Simulation summary

## α-P$_{4}$S$_{3}$
SCAN results
a: 10.634 Å
cell parameter along the b axis: 9.661 Å
lattice parameter c: 14.257 Å
expt.: a = 10.456, b = 9.548, c = 13.625 Å (diffraction, on the paper's own axes)

## chalcopyrite CuInS$_{2}$ (space group I$\bar{4}$2d, no. 122)
PBE results
a: 5.577 Å
lattice parameter c: 11.236 Å
expt.: a = 5.528, c = 11.08 Å (chalcopyrite, 298 K)

## InSb$_{2}$Se$_{4}$Br (space group C2/m, no. 12)
vdW-DF2 results
a: 21.891 Å
cell parameter along the b axis: 4.218 Å
lattice parameter c: 12.591 Å
beta: 118.41 degrees
expt.: a = 20.772, b = 4.002, c = 11.939 Å (293 K, X-ray diffraction, on the paper's own axes)

## tetragonal BiOBr (space group P4/nmm, no. 129)
vdW-DF2 results
a: 4.050 Å
lattice parameter c: 8.704 Å
expt.: a = 3.915, c = 8.076 Å (tetragonal)

## diopside (CaMgSi$_{2}$O$_{6}$)
BLYP results
a: 9.981 Å
cell parameter along the b axis: 9.101 Å
lattice parameter c: 5.382 Å
beta: 106.97 degrees
expt.: a = 9.752, b = 8.926, c = 5.248 Å (powder XRD, on the paper's own axes)

## orthorhombic NaBF$_{4}$
BEEF-vdW results
a: 6.935 Å
cell parameter along the b axis: 6.365 Å
lattice parameter c: 6.927 Å
expt.: a = 6.842, b = 6.272, c = 6.795 Å (293 K, synchrotron powder XRD, on the paper's own axes)

## nantokite (CuCl)
LDA results
a: 5.208 Å
expt.: a = 5.416 Å (nantokite)

## rock-salt CaO (space group Fm-3m)
vdW-DF2 results
a: 4.877 Å
expt.: a = 4.81 Å (powder, X-ray diffraction)

## cotunnite-type SnCl$_{2}$
optB86b-vdW results
a: 7.712 Å
cell parameter along the b axis: 4.375 Å
lattice parameter c: 9.203 Å
expt.: a = 7.793, b = 4.43, c = 9.207 Å (diffraction, on the paper's own axes)

## orthorhombic ZnSiN$_{2}$ (space group Pna2$_{1}$, no. 33)
LAK results
a: 5.265 Å
cell parameter along the b axis: 6.309 Å
lattice parameter c: 5.051 Å
expt.: a = 5.246, b = 6.28, c = 5.022 Å (powder XRD, on the paper's own axes)

## Rb$_{3}$Ti$_{3}$O(PO$_{4}$)$_{3}$(P$_{2}$O$_{7}$) (space group Pca2$_{1}$, no. 29)
optB86b-vdW results
a: 18.336 Å
cell parameter along the b axis: 6.334 Å
lattice parameter c: 14.845 Å
expt.: a = 18.297, b = 6.304, c = 14.794 Å (orthorhombic, single crystal, 296.15 K, single-crystal XRD, on the paper's own axes)

## L12 ScRh$_{3}$
r2SCAN results
a: 3.896 Å
expt.: a = 3.9 Å (diffraction)